First-principles data

NiAuPd3Al [P-6m2] | PBEsol | formation energy per atom: -0.27 eV/atom
monoclinic Hg2Be3Se3Te2 [Cm] | r2SCAN | calculated min. direct gap: 0.887 eV
tetragonal Zr3Rh4Ni [P4/mmm] | MS1 (remark: doubtful: it includes the strain energy of another functional's geometry) | formation energy per atom: -0.63 eV/atom
tetragonal FeCo2Si [P4/mmm] | PBEsol+SOC | average DOS within approximately ±0.2 eV of the Fermi level: 0.796 states/eV per atom | highest spin moment of any atom: 2.645 μ_B | maximum absolute local orbital moment: 0.064 μ_B [observed: FeCo2Si (L2_1 full Heusler, Fm-3m): ordered moment = 2.6 μB (for Fe, 300 K, XMCD at L2)]
Pb3Si4C2Ge5 [R3m], on the lattice of Sn3Si4C2Ge5 | TASK | average DOS within approximately ±0.4 eV of the Fermi level: 0.144 states/eV per atom
trigonal Pd2PTe3 [P-3m1], constrained to the Pd2AsTe3 lattice | PBEsol | mean NN distance: 2.591 Å | average nearest-neighbor distance at the 3-coordinate P site: 2.492 Å
tetragonal ZnTiGa2 [P4/mmm], constrained to the MgTiGa2 lattice | PET-MAD-S 1.6 (machine-learned potential) | G_VRH: 32.83 GPa | Young's modulus (Voigt–Reuss–Hill average): 85.65 GPa | C11: 118.6 GPa | C12: 46.37 GPa | C13: 53.39 GPa | C33: 113.8 GPa
tetragonal Y2Co5Sb2 [P4/mmm] | PET-OMat-S (machine-learned potential) | C11: 90.41 GPa | C12: 97.64 GPa | C13: 103.1 GPa | C33: 119.8 GPa | C44: 16.00 GPa
cubic Sr6Al2O [Fm-3m], constrained to the Sr6In2O lattice | WC | average DOS within approximately ±0.2 eV of the Fermi level: 1.232 states/eV per atom
WMo2 [P-1] | LDA | calculated Eg: 0.00 eV
Lu2SSe2 [C2] | PBEsol+D3(BJ) | hole conductivity effective mass (directional harmonic mean): 0.336 m_e
Te2AsPCl2 [Cm] | HSE06+D3(BJ) | lowest ω_opt(Γ) (< 0 if imaginary): 28.29 cm^-1
Ga2TeSe [P3m1], P3m1 order with 33% unlike pairs | r2SCANh (remark: doubtful: it includes the strain energy of another functional's geometry) | relative energy vs. the P-6m2 ordering with 33% heteroatomic pairs: 0.397 meV atom⁻¹
tetragonal CoFeAl [I4mm] | PBEsol | a-axis lattice constant: 2.791 Å | unit-cell edge length c: 8.771 Å | D_calc: 6.889 g/cm3 | mean NN distance: 2.420 Å
rhombohedral MgCr3VSe8 [R3m] | PBEsol | magnetic moment: 0.69 Bohr magnetons per atom
trigonal NiAg4Al5 [P3m1], (0001) plane strained biaxially by -2% | EAM (force field) (remark: doubtful: it relaxed to a cell whose proportions differ from the given one's by over 8%) | strain energy: 8.534 meV atom⁻¹ | average in-plane normal stress (+ tensile, − compressive): -4.382 GPa